DFT results

Formula & Symmetry & Case & Method & Volume [Å³/atom] & lab value \\
\hline
Yb$_6$O$_6$SeS$_2$ & P$\bar{3}$1m, No. 162 & - & DFT-r2SCAN & 16 & - \\
PbTaNbO$_6$ & P$\bar{1}$, No. 2 & P-1 order with 33% unlike pairs & SevenNet-l3i5 (machine-learned potential) & 15 & - \\
Y$_2$C electride & R$\bar{3}$m, No. 166 & -1.5% biaxial strain in the (10-10) plane & SevenNet-l3i5 (machine-learned potential) & 23 & unstrained Y2C (R-3m): volume 22.71 Å³/atom (diffraction) \\
NiAl & R-3m & - & DFT-r2SCAN & 12 & NiAl (Pm-3m): volume 11.96 Å³/atom (diffraction) \\
ordered Sc$_3$Zn$_{0.5}$Hg$_{0.5}$N & R32, No. 155 & - & DFT-r2SCAN & 17 & - \\
CaSb2RuO6 & R3 & -1.5% uniaxial strain along [0001] & DFT-HSE06 & 15 & - \\
TiMnPtTl & F$\bar{4}$3m, No. 216 & - & PET-OMat-S (machine-learned potential) & 17 & - \\
ordered KTa$_{0.5}$Nb$_{0.5}$O$_3$ & Fm$\bar{3}$m, No. 225 & - & DFT-r2SCAN & 13 & - \\
C$_{10}$H$_6$N$_4$O$_4$ & Fmmm, No. 69 & - & HSE06+D3(BJ) & 10 & volume 9.86 Å³/atom (293 K, diffraction) \\
NaCl-type PuAs & - & - & DFT (LDA) & 23 & - \\
AuLiS & Cmcm, No. 63 & - & PET-OMAD-S (machine-learned potential) & 19 & AuLiS (Fddd): volume 18.69 Å³/atom (153 K, diffraction) \\
HfV3O8 & C2/m & - & DFT-r2SCAN & 10 & - \\
W$_2$CrMn$_3$ & R$\bar{3}$m, No. 166 & - & PET-OMat-S (machine-learned potential) & 13 & - \\
Sc$_2$Ti$_2$O$_7$ & Fd$\bar{3}$m, No. 227 & - & DFT-PBEsol & 11 & - \\
Ti$_2$V$_2$CN$_3$ & Cmmm, No. 65 & +2.4% uniaxial strain along [001] & DFT-PBEsol & 9 & - \\
ScIn3S6 & R-3 & +0.5% biaxial strain in the (10-10) plane & DFT-PBEsol & 22 & - \\